{"compound": "Na3Li2Cl5", "space_group": "C2/m", "method": "PBE", "remark": "without LO-TO splitting", "maximum zone-center phonon frequency (no LO-TO splitting) [cm⁻¹]": 268}
{"compound": "niobium monophosphide", "space_group": "I4_1md, no. 109", "system": "biaxially strained by +2.25% in the (001) plane, cell otherwise fixed", "method": "PBEsol", "remark": "without LO-TO splitting", "maximum zone-center phonon frequency (no LO-TO splitting) [cm⁻¹]": 373, "lab value": "unstrained NbP (I41md): highest zone-centre phonon 391 cm⁻¹ (single crystal, Raman at room temperature)"}
{"compound": "gallium monotelluride", "system": "two-dimensional (2D) nanosheet, isotropic in-plane strain of -0.75%", "method": "PBE", "remark": "without LO-TO splitting", "maximum zone-center phonon frequency (no LO-TO splitting) [cm⁻¹]": 278}
{"compound": "K2TaNbO6", "space_group": "Fm-3m, no. 225", "system": "under 7.5 GPa pressure", "method": "LDA", "remark": "without LO-TO splitting", "maximum zone-center phonon frequency (no LO-TO splitting) [cm⁻¹]": 980}
{"compound": "TaAsI", "space_group": "P-6m2, no. 187", "method": "LDA", "remark": "without LO-TO splitting", "maximum zone-center phonon frequency (no LO-TO splitting) [cm⁻¹]": 215}
{"compound": "graphite (carbon)", "space_group": "P6_3/mmc, no. 194", "system": "(0001)-plane biaxial strain: +3%", "method": "GFN1-xTB (tight binding)", "remark": "doubtful: differences from other cells or methods may come from unequal k-meshes, smearings or other settings; without LO-TO splitting", "maximum zone-center phonon frequency (no LO-TO splitting) [cm⁻¹]": 1246, "lab value": "unstrained C (graphite, P63/mmc): highest zone-centre phonon 1588 cm⁻¹ (E1u infrared-active mode, infrared spectroscopy)"}
{"compound": "YScInN3", "space_group": "P3m1", "method": "PBEsol", "remark": "without LO-TO splitting", "maximum zone-center phonon frequency (no LO-TO splitting) [cm⁻¹]": 592}
{"compound": "In2GaAlSb4", "space_group": "P3m1, no. 156", "method": "MACE-MPA-0 (machine-learned potential)", "remark": "without LO-TO splitting", "maximum zone-center phonon frequency (no LO-TO splitting) [cm⁻¹]": 277}